DFT results

Cu3PSe4 in Pmn21, +1% biaxial strain in the (100) plane; DFT-PBEsol; energy relative to the unstrained structure: 1.477 meV per atom; mean in-plane stress σ∥ (positive = tensile): 1.271 GPa
ordered Rb0.5Li0.5TaO3 in Cmmm, using the KLiTa2O6 cell parameters; DFT-PBEsol; mean distance to the closest neighbouring atom: 2.131 angstrom; average distance from the Rb site to its 12 nearest neighbors: 2.813 angstrom
ordered Sn2.25Si0.75O4 in C222, biaxially strained by -3% in the (001) plane; DFT (r2SCAN) (remark: doubtful); conduction-band effective mass: 0.47 m0
ordered Hf0.75Zr0.25O2 in P-4m2; GW (G₀W₀@PBE); calculated energy band gap: 6.08 eV
Pb2HfTaO6 in P4/mmm, biaxially strained by -0.5% in the (001) plane; DFT-PBEsol; (001) out-of-plane strain: 0.296 %
Cd2AsCl in P3m1; AM05; atomic volume: 29.4 Å³/atom
ordered Sn0.5Si0.5O2 in Cmmm, +1.5% (010) biaxial strain, out-of-plane dimension fixed; DFT-PBEsol; mean distance to the closest neighbouring atom: 1.865 angstrom; min. Sn–1NN distance: 2.050 angstrom; distance from Sn to its farthest first-shell neighbor: 2.081 angstrom
TaWCN in Cm, +4.5% uniaxial deformation along [010]; DFT-PBEsol; cell length a: 7.535 angstrom; lattice parameter b: 3.052 angstrom; c-axis lattice parameter: 4.990 angstrom; density: 15.04 g/cm³; mean distance to the closest neighbouring atom: 2.181 angstrom; min. W–1NN distance: 2.197 angstrom
LiF, pressurized to 10 GPa; DFT-PBEsol; calculated energy band gap: 10.22 eV; vs experiment: LiF (NaCl structure, Fm-3m) at ambient pressure: band gap = 13.6 eV
InAlNSb in R3m, [0001]–[1-100] shear strain: +4.5%; DFT-PBE (remark: doubtful); average vF: 3.919 10⁵ m/s
Al3PAs2 in P3m1, +1% biaxial strain in the (0001) plane; DFT (r2SCAN); calculated energy band gap: 1.79 eV
CoAl in P63/mmc, spins ferromagnetic; DFT (LDA); net magnetization: 0.26 μB/atom
RbMg2BO3F2 in R32; SevenNet-l3i5 (machine-learned potential) (remark: without LO-TO splitting); ω_max(Γ): 1239 cm-1
TiCoCl6 in R3; r²SCAN+rVV10; atomic volume: 22.6 Å³/atom
ordered In0.5Al0.5As0.5P0.5 in Pmm2, -1% uniaxial deformation along [100]; DFT-PBEsol; atomic volume: 24.3 Å³/atom
MnPS3 in C2/m, +2% biaxial strain in the (001) plane; rev-vdW-DF2; largest on-site spin moment: 4.192 μB; energy relative to the unstrained structure: 6.022 meV per atom; mean in-plane stress σ∥ (positive = tensile): 2.468 GPa; vs experiment: unstrained MnPS3 (monoclinic layered, antiferromagnetic, C2/m): ordered moment = 4.43 μB (for Mn, neutron powder diffraction)